Calculated properties

PBE+D3(BJ) run on Au finished: density of states N(E) averaged over approximately E_F ± 0.2 eV = 0.283 states/eV per atom, average Fermi velocity = 13.46 10⁵ m/s
GFN1-xTB (tight binding) run on AlGaInAs₃ (space group P3m1) finished: arithmetic mean of the Voigt and Reuss shear moduli = 17.61 GPa, isotropic Young's modulus in the Voigt–Reuss–Hill (VRH) scheme = 48.16 GPa, second-order elastic constant C11 = 92.36 GPa, second-order elastic constant C12 = 45.92 GPa, second-order elastic constant C13 = 42.67 GPa, second-order elastic constant C33 = 96.85 GPa
PBE run on RuO2 (space group P42/mnm) (remark: doubtful: it includes the strain energy of another functional's geometry) finished: E_form = -1.00 eV/atom; vs measured: formation enthalpy = -305 kJ/mol (tetragonal, 298 K)
AM05 run on Pd (space group I4/mmm) finished: density of states N(E) averaged over approximately E_F ± 0.2 eV = 1.484 states/eV per atom, average Fermi velocity = 4.251 10⁵ m/s
r²SCAN run on Te (space group P3₁21) finished: second-order elastic constant C33 = 60.39 GPa, second-order elastic constant C44 = 23.91 GPa, Voigt-Reuss-Hill Poisson ratio ν_VRH = 0.219, longitudinal wave velocity of the polycrystalline aggregate = 2.320 km/s, aggregate shear-wave velocity V_S = 1.392 km/s, Θ_D (elastic) = 138.7 K; vs measured: C33 = 72.2 GPa (single crystal, 295 K, sound velocity), C44 = 32.7 GPa (single crystal), Poisson's ratio = 0.33 (hexagonal), longitudinal speed of sound = 2610 m/s, or 2.61 km/s, transverse speed of sound = 1.41 km/s (polycrystal, 98% dense, ultrasonic pulse-echo), Debye temperature = 153 K (trigonal)
WC run on B1 AlP finished: longitudinal wave velocity of the polycrystalline aggregate = 7.631 km/s, aggregate shear-wave velocity V_S = 4.076 km/s, Θ_D (elastic) = 537.4 K; vs measured: AlP (F-43m): Debye temperature = 687 K (300 K)
LDA run on TiS₂ (space group P3̄m1), (0001) plane strained biaxially by +3% (remark: without LO-TO splitting) finished: highest phonon wavenumber at q = 0 (without LO–TO splitting) = 366 cm⁻¹
PET-MAD-S 1.6 (machine-learned potential) run on Cd₃Mg₃SeTe₅ (space group P3m1) finished: second-order elastic constant C44 = 9.88 GPa, Voigt-Reuss-Hill Poisson ratio ν_VRH = 0.359, longitudinal wave velocity of the polycrystalline aggregate = 3.357 km/s, aggregate shear-wave velocity V_S = 1.573 km/s, Θ_D (elastic) = 163.8 K
PBE+U run on RbKCrF6 (space group P63mc) finished: net magnetic moment μ = 0.22 μB per atom
SevenNet-0 (machine-learned potential) run on Ga₂NSb (space group R3m) finished: average volume per atom = 18.9 Å³/atom
PBE run on ScYAl2O6 (space group R32) finished: reciprocal of the direction-averaged inverse hole effective mass = 0.942 m_0
PBEsol run on ZnSiO₃ (space group R32), uniaxial strain ∥ [0001]: -3%, transverse dimensions constant finished: ΔE vs. the undeformed cell = 11.52 meV atom⁻¹, stress along the uniaxial loading direction (positive for tension) = -13.55 GPa
LDA (VWN) run on OsAgS3 (space group R3c), +2% biaxial strain in the (0001) plane finished: density of states N(E) averaged over approximately E_F ± 0.2 eV = 0.713 states/eV per atom
r²SCAN run on MoW₆ (space group R3̄), (0001) plane strained biaxially by +4.5% finished: computed band gap E_g = 0.00 eV
PBEsol run on RbCSeF₃ (space group P2₁/c) finished: electron band mass = 0.48 m_0
r²SCAN run on L10 FePd (space group P4/mmm), at 7.5 GPa (remark: without LO-TO splitting) finished: highest phonon wavenumber at q = 0 (without LO–TO splitting) = 270 cm⁻¹
PBEsol run on NbPb₂ScO₆ (space group Amm2), (001) plane strained biaxially by -0.5% finished: average volume per atom = 13.6 Å³/atom
r²SCAN run on vacancy-ordered double perovskite SnK₂Br₆ (space group Fm3̄m), (001) plane strained biaxially by -0.8% (remark: doubtful) finished: reciprocal of the direction-averaged inverse hole effective mass = 1.090 m_0
PBEsol run on orthorhombic PbCl₂ finished: cell parameter a = 7.539 Å, b-axis length = 4.485 Å, lattice parameter c = 9.066 Å, D_calc = 6.025 g/cc, average nearest-neighbor distance = 2.849 Å, shortest Pb–neighbor distance in the first coordination shell = 2.831 Å; vs measured: a = 7.605 Å (compiled crystal data, on the paper's own axes), density = 5.906 g/cm³ (cotunnite, X-ray)
HSE06@PBE run on rhombohedral perovskite CsGeCl₃, (0001) plane strained biaxially by -0.75% finished: computed band gap E_g = 2.72 eV
RPBE run on WC-type NbN (space group P6̄m2), (0001) plane strained biaxially by -4.5% finished: computed band gap E_g = 0.00 eV; vs measured: unstrained NbN (Fm-3m): band gap = 0 eV (a metal, no gap)
r²SCAN run on AlGa₂In₂Sb₅ (space group R3m), (0001) plane strained biaxially by -0.75% finished: computed band gap E_g = 0.00 eV
r²SCAN run on Al₂RuNb (space group I4̄m2) finished: density of states N(E) averaged over approximately E_F ± 0.2 eV = 0.478 states/eV per atom, average Fermi velocity = 4.141 10⁵ m/s
PBE+U run on Sr4CoNbO8 (space group Cmmm) finished: E_form = -2.91 eV/atom
PBEsol+D3 run on PbMgAs₂ (space group P3m1) finished: E_form = -0.08 eV/atom
r²SCAN run on CaF₂ (space group P4/mmm) (remark: doubtful: it includes the strain energy of another functional's geometry) finished: E_form = -3.99 eV/atom; vs measured: CaF2 (Fm-3m): formation enthalpy = -1225.9 kJ/mol (298 K)
HSE06@PBE run on MoLaCsO₅ (space group P4/nmm), at a pressure of 3 GPa finished: computed band gap E_g = 4.93 eV
PBEsol run on TaIrO4 (space group P21/c) (remark: without LO-TO splitting) finished: highest phonon wavenumber at q = 0 (without LO–TO splitting) = 723 cm⁻¹
PBE run on K₂ClBr (space group R3̄m), uniaxial strain ∥ [112̄0]: +1.5% finished: ΔE vs. the undeformed cell = 0.216 meV atom⁻¹, stress along the uniaxial loading direction (positive for tension) = 0.266 GPa
PBEsol run on antiperovskite Sr3PbO (space group Pm-3m) finished: cell parameter a = 5.116 Å, D_calc = 6.026 g/cc, average nearest-neighbor distance = 2.770 Å; vs measured: a = 5.15 Å (diffraction)
PBE+U run on Fe₂Rb₆O₅ (space group Cm) finished: cell parameter a = 7.219 Å, b-axis length = 12.11 Å, lattice parameter c = 7.075 Å, β (conventional cell) = 93.20 deg
MACE-MPA-0 (machine-learned potential) run on fcc Mo (remark: doubtful: the cell is unstable against strain in DFT) finished: second-order elastic constant C11 = 74.07 GPa, second-order elastic constant C12 = 256.6 GPa, second-order elastic constant C44 = -57.50 GPa